DFT results

r²SCAN gives BiRuFe2O6 (R3) (remark: doubtful: so small a gap may close between the k-points) a calculated band gap of 0.02 eV. Measurements on ZrH2 (I4/mmm) find a volume of 9.09 Å³/atom (diffraction). PBEsol predicts that epsilon-zirconium dihydride has a V/N of 8.9 A^3/atom.